compound  space group  system  theory  remark  atomic volume [Å³/atom]  expt.
WC-type RuB  -  at 6 GPa  r2SCAN  -  10  -
BiSbTe  P4/nmm  -  PBEsol  -  30  -
Ni2Al3  I4/mmm  -  EAM (force field)  doubtful: it relaxed to a cell whose proportions differ from the given one's by over 8%  12  -
In$_2$Al$_4$PSb$_5$  P3m1  -  r²SCAN+D4  -  29  -
HfAuZn$_4$  P6/mmm  uniaxially strained by -0.8% along [0001]  PBEsol  -  15  -
Sn$_2$GeZnSe$_4$  Pm  -  r²SCAN+rVV10  -  26  -
MgAg$_2$SiOSe$_3$  Cm  -  PBEsol  -  21  -
SnPb$_2$TeO$_4$Br$_2$  Amm2  -  PBEsol  -  20  -
C$_3$H$_{20}$N$_4$S$_{10}$  Fmm2  -  r²SCAN+D3(BJ)  -  14  -
Li$_2$HgSiS$_3$Se  P1  -  HSE06  -  22  -
Al$_4$B$_3$P$_3$As$_4$  R3m  -  PBEsol  -  18  -
Au  I4/mmm  -  optB88-vdW  -  18  Au (Fm-3m): volume 16.88 Å³/atom (293 K, diffraction)
TiRhCoGe  R3m  -  PET-OMat-S (machine-learned potential)  -  14  -
NbIr  Pnma  -  PBEsol  -  16  NbIr (P4/mmm): volume 15.65 Å³/atom (diffraction)
SrAsP$_2$  P$\bar{1}$  -  PBEsol  -  23  -
ordered MgGeP$_{1.5}$As$_{0.5}$  Pm  uniaxially strained by -1% along [001]  r2SCAN  -  23  -
SnP$_4$S$_7$  P$\bar{3}$m1  -  vdW-DF-cx  -  19  -
TiNbPt$_3$Al$_3$  Pmm2  -  vdW-DF3-opt2  -  15  -
Ag$_3$Al$_5$  Cm  -2% (001) biaxial strain  r2SCAN  -  16  -
Sc$_8$AsP$_5$S$_2$  Immm  -  SevenNet-l3i5 (machine-learned potential)  -  19  -
4H-SiC  -  -  Vashishta (force field)  -  10  SiC (R3m): volume 10.33 Å³/atom (diffraction)
KYHfTiO$_6$  F$\bar{4}$3m  at 2 GPa  HSE06  -  12  -
Cr$_3$FeS$_4$  I$\bar{4}$2m  -  r2SCAN  doubtful: the cell isn't fully relaxed  21  -
La2Zn3Si  Fmmm  -  PET-OMAD-S (machine-learned potential)  doubtful: it relaxed to a cell whose proportions differ from the given one's by over 8%  22  -
Cs$_2$NaNF$_6$  Fm$\bar{3}$m  at 6 GPa  WC  -  14  -
RuIn$_3$  P4$_2$/mnm  +2% (110) biaxial strain  r2SCAN  -  23  -
LiBi$_4$Nb$_3$O$_{14}$  C2/c  -  PBEsol  -  13  volume 13.56 Å³/atom (293 K, diffraction)
In4CO4  Cmc21  -  r2SCAN  -  19  -
TaMo$_2$W$_3$Al$_2$  C2  -0.5% (001) biaxial strain  PET-OMat-S (machine-learned potential)  -  16  -
La$_4$RhAg$_3$  Pmm2  -1.5% (100) biaxial strain  HSE06  -  28  -
BaSrScBiO$_6$  R3  -  HSE06  -  14  -
WAl$_8$  I4/mmm  -  PBEsol  -  16  -